Computed values

formula & symmetry & system & functional & remark & theoretical electronic band gap [eV] & experiment \\
\hline
monoclinic Al$_4$RuOs & C2/m, monoclinic & - & PBE & doubtful: so small a gap may close between the k-points & 0.04 & - \\
GeSnSi2O8 & Immm & - & LDA & - & 2.73 & - \\
rhombohedral ordered Ga$_{0.5}$In$_{0.5}$N(10$\bar{1}$0) & R$\bar{3}$m, rhombohedral & 5.4 Å slab & HSE06 & - & 0.25 & Ga0.5In0.5N (alloy, wurtzite, P63mc): band gap = 1.75 eV (film, 295 K, optical absorption) \\
orthorhombic Al$_7$Ni & Fmmm, orthorhombic & - & PBE & - & 0.00 & - \\
NaSi2N3 & Cmc21 & (110) surface, 4.8 Å film & HSE06@PBE & - & 3.92 & - \\
orthorhombic Ta$_2$O$_5$ (tantala) & Pmmn, orthorhombic & - & HSE06@PBE & - & 4.00 & Ta2O5 (phase not stated): band gap = 4.2 eV (300 K) \\
tetragonal NbTaTiC$_3$(110) & I4mm, tetragonal & 6.7 Å slab & PBE & - & 0.00 & - \\
4H-silicon carbide & - & - & r2SCAN & - & 2.61 & band gap = 3.27 eV (4H) \\
α-lithium nitride(10$\bar{1}$0) & - & 18.8 Å slab & PBEsol & doubtful: the cell may not be fully relaxed & 0.91 & bulk Li3N (hexagonal alpha-Li3N, P6/mmm): band gap = 2.18 eV (single crystal, optical measurement) \\
NbAsP & - & (100) film, about 8 Å thick (on the ordered crystal's own axes) & r2SCAN & - & 0.00 & - \\
cubic scandium fluoride & - & - & WC & - & 6.23 & - \\
Na2Te & Fm-3m & (111) surface, 8.4 Å film & PBEsol & - & 2.18 & - \\
cubic MgO (magnesium oxide) & Fm$\bar{3}$m, cubic & (110)-oriented surface, 13.5 Å slab & LDA & - & 2.21 & bulk MgO (magnesia, Fm-3m): band gap = 7.8 eV \\
rhombohedral SnSb$_2$Te$_4$ & R$\bar{3}$m, rhombohedral & freestanding sheet, 1 layer thick & HSE06 & - & 0.82 & - \\
rhombohedral ordered Cd$_{0.5}$Hg$_{0.5}$S$_{0.5}$Se$_{0.5}$(11$\bar{2}$0) & R3m, rhombohedral & 4.3 Å slab & HSE06 & - & 2.38 & - \\
Al$_6$Co & - & slab model of the (100) surface, approximately 9 Å thick, {310} in cubic notation, with copper replacing the outermost aluminum & PBE & - & 0.00 & - \\
hexagonal WS$_2$ (tungsten disulfide) & P6$_3$/mmc, hexagonal & freestanding sheet, 1 layer thick & r2SCAN+rVV10 & - & 1.99 & WS2 (monolayer, P63/mmc): optical gap = 2.01 eV (monolayer, 295 K, photoluminescence) \\
rhombohedral SnPbSSe(11$\bar{2}$0) & R3m, rhombohedral & 4.3 Å slab & PBE0@PBE & - & 2.63 & - \\
tetragonal Hf$_2$MgN$_3$I(110) & P4/mmm, tetragonal & 9.0 Å slab & PBE & doubtful: the gap is so narrow that the bands may be crossed or inverted & 0.03 & - \\
trigonal CdGeN$_2$ (cadmium germanium nitride) & P3m1, trigonal & (11$\bar{2}$0)-oriented surface, 9.9 Å slab & PBEsol & doubtful: the gap is so narrow that the bands may be crossed or inverted & 0.11 & - \\
tetragonal ZnPbPF & P4/nmm, tetragonal & - & PBE & - & 0.22 & - \\
rhombohedral InGaO$_3$ & R$\bar{3}$, rhombohedral & - & AM05 & - & 1.77 & InGaO3 (β-Ga2O3 type, C2/m): band gap = 3.3 eV (approximate) \\
ordered GaTe$_{0.5}$S$_{0.5}$ & - & freestanding sheet & HSE06@PBE & - & 1.63 & - \\
rhombohedral GaTlSeTe & R3m, rhombohedral & freestanding sheet, 4 layers thick & r2SCAN+D3(BJ) & - & 0.00 & - \\
monoclinic ordered GeSe$_{0.5}$Te$_{0.5}$ & P2$_1$/m, monoclinic & freestanding sheet, 2 layers thick & vdW-DF-cx & doubtful: the cells may differ in a second way, such as a distortion that only some of them made, so their differences needn't come from the stated change & 0.42 & - \\
C54 titanium digermanide(010) & Fddd, orthorhombic & 4.3 Å slab & optB88-vdW & - & 0.00 & bulk TiGe2 (Fddd): band gap = 0 eV (metallic, no gap) \\
rhombohedral ordered In$_{1.5}$Ga$_{0.5}$O$_3$ & R3, rhombohedral & - & PBE0@PBE & - & 3.36 & - \\
tetragonal SnTiHf$_2$Pb$_4$O$_{12}$ & I4mm, tetragonal & - & LDA & - & 2.31 & - \\
monoclinic Zn$_2$MgO$_3$ & Cm, monoclinic & - & HSE06@PBE & - & 3.26 & Zn2MgO3 (alloy, P63mc): band gap = 3.99 eV (film, optical transmission) \\
hexagonal MoSeTe & P6$_3$mc, hexagonal & freestanding sheet, 1 layer thick & PBE0 & - & 2.39 & - \\
Sb2SSeTe & R3m & - & HSE06@PBE & - & 0.66 & - \\
orthorhombic ScSnSbS$_4$ & F222, orthorhombic & - & HSEsol & - & 0.35 & - \\